First-principles data

r2SCAN+rVV10 run on arsenic telluride (As2Te3) (Cm) finished: K_0 = 21 GPa; vs experimental value: As2Te3 (C2/m): bulk modulus = 24 GPa (powder, high-pressure X-ray diffraction)
HSE06 run on Ga2 O5 Sr2 (P21/c) finished: computed smallest direct gap = 4.53 eV, computed E_g^SOC = 4.52 eV
r2SCAN run on LiTa4Os5 (C2/m), (31-2) surface finished: surface energy per unit area = 2.85 J m-2
r2SCAN run on Gd2MgHfO6 (Ibca) finished: crystal density = 7.40 g/cm^3, energy relative to the most stable decomposition products = 83 meV/atom, cohesive energy of the solid = 6.85 eV/atom
r2SCAN run on F36 K1 Na11 Rh6 (P1) (remark: the magnetic order is undecided) finished: maximum on-site magnetic moment = 0.58 μ_B, saturation magnetic polarisation J_s = 0.03 T, energetic preference for ferromagnetism over the lowest-lying alternative ordering = -1 meV per magnetic atom
r2SCAN run on HfTa2C2 (Immm), interstitial He (remark: in a cell of 20 atoms) finished: binding energy of an extra helium atom to the host lattice = -3.15 eV, excess volume of the cell with one added He atom over the pristine cell = 5.1 Å^3
an estimate of Ce³⁺'s light (PBEsol ΔSCF and a learned potential's force constants, scaled to measurement) run on YOF (P21/c) finished: estimated E_em (Ce³⁺, 5d→4f) = 3.39 eV
r2SCAN+D4 run on copper monotelluride (CuTe) (R-3m) finished: computed band gap E_g = 0.00 eV
r2SCAN run on La1 S6 Ti2 Y1 (P21/m), NM calculation finished: crystal density = 4.21 g/cm^3, cohesive energy of the solid = 5.48 eV/atom, electronic density of states at the Fermi level N(E_F) = 0.831 per eV per atom
r2SCAN+U+rVV10 run on W3Re2O16 (C2) finished: K_0 = 35 GPa
r2SCAN+rVV10 run on Cd2 I6 Sn2 Te1 (P-3m1) finished: formation enthalpy = -0.57 eV/atom
r2SCAN run on Cu1 K1 O12 U2 V2 (Pc) finished: mean atomic volume = 16.2 A^3/atom
r2SCAN+rVV10 run on Bi1 Ca1 Li7 (P3m1), (0001)-oriented surface finished: surface energy per unit area = 0.55 J m-2
r2SCAN run on In1 Ir1 P6 (Pn-3) finished: mean atomic volume = 18.4 A^3/atom
r2SCAN run on defect pyrochlore Pb4Ru4O13 finished: crystal density = 8.78 g/cm^3, cohesive energy of the solid = 4.76 eV/atom, electronic density of states at the Fermi level N(E_F) = 0.274 per eV per atom
r2SCAN run on O12 Sc6 V1 (R-3) finished: crystal density = 4.06 g/cm^3, energy relative to the most stable decomposition products = 100 meV/atom, cohesive energy of the solid = 6.74 eV/atom, electronic density of states at the Fermi level N(E_F) = 0.43 per eV per atom
r2SCAN+rVV10 run on O16 Re1 Tc3 Tl2 (P1) finished: formation enthalpy = -1.40 eV/atom
r2SCAN+U run on Co1 La8 Ni3 O16 (Pmma), interstitial O finished: excess volume of the cell with one added O atom over the pristine cell = 8.8 Å^3, change in total magnetic moment of the cell on adding one O atom = 0.00 μ_B, magnitude of the volume change on inserting one O atom = 8.8 Å^3
r2SCAN run on As1 Ge1 Re3 W23 (P4mm) finished: total magnetic moment per atom = 0.00 μB/atom
r2SCAN+rVV10 run on SbSeS5 (P1) finished: formation enthalpy = -0.01 eV/atom
r2SCAN+U run on Cl4 K2 Ti1 (C2/c), neutral Ti vacancy finished: total magnetic moment difference (cell with one vacancy minus perfect cell) = 4 μ_B
r2SCAN+U run on Mo3 O8 (P21) finished: maximum on-site magnetic moment = 1.02 μ_B, saturation magnetic polarisation J_s = 0.00 T, energetic preference for ferromagnetism over the lowest-lying alternative ordering = -8 meV per magnetic atom
r2SCAN run on O2 Pb1 Zn1 (Pnnm) finished: formation enthalpy = -1.39 eV/atom
r2SCAN run on Zn4Ga6O12S (I-43m) finished: mean atomic volume = 14.1 A^3/atom